First-principles data

According to SevenNet-l3i5 (machine-learned potential), MnAu2Ag in I-4m2 has a formation energy per atom of 0.0 eV per atom. At the r2SCAN level, Zn_Al in cubic AlCe3C in Pm-3m (1 in every 8 substituted) (remark: doubtful) shows a net spin magnetization integrated over the cell of 19.93 μ_B. According to HSEsol, rhombohedral SnInNi3Se2 in R-3m has an electronic density of states near the Fermi level (within about 0.4 eV) of 0.306 states/eV per atom. At the HISS level, Ag_Sn in D019 SnTi3 in P6_3/mmc (with 8.33% silver) (remark: doubtful: the average over energy may be far from the value at the Fermi level itself, and can even change the other way) shows an electronic density of states near the Fermi level (within about 0.4 eV) of 0.679 states/eV per atom. According to PBEsol+SOC, hexagonal Co3FeSc2 (10-10) in P6_3/mmc (slab thickness = 4.2 Å) has an E_vac − EF of 3.3 eV. At the r2SCAN level, tetragonal ZnAuCa4 in P4/mmm shows a formation energy per atom of -0.4 eV per atom. At the PBEsol level, Zn_In (site 1 of 6) in monoclinic In6Ag4Au5 in Cm (1 in every 18 substituted) shows a lattice constant a of 7.709 Å, a unit-cell edge length b of 4.442 Å, a c lattice constant of 19.25 Å, an average nearest-neighbor distance at the 10-coordinate dopant site of 2.991 Å and a change in cell volume per atom of -0.715 %. According to LDA, tetragonal RhCrTi2 in P4/mmm has a formation energy per atom of -0.5 eV per atom. At the DD-RSH-CAM level, Zn_Ag (site 1 of 2) in tetragonal AlTlAg2S4 in I-4 (1 in every 8 substituted) (remark: doubtful) shows a net spin magnetization integrated over the cell of 0.000 μ_B and a maximum local spin moment of 0.000 μ_B. According to r2SCAN, neutral Al_Sb (next to 1 Al and 3 Ga) in trigonal AlGa5As3Sb3 in P3m1 (supercell size: 48 atoms) has a mean outward NN displacement Δr around the defect of -0.096 Å and a largest displacement of a host atom of 0.137 Å. At the HSE06 level, cubic Ti4C3O in Pm-3m shows a calculated Eg of 0.0 eV. At the HISS level, BiInS3 in Pnma shows a calculated Eg of 2.7 eV. When BiInS3 (Pnma) is measured, the band gap is 1.3 eV (film, 500 nm, optical absorption).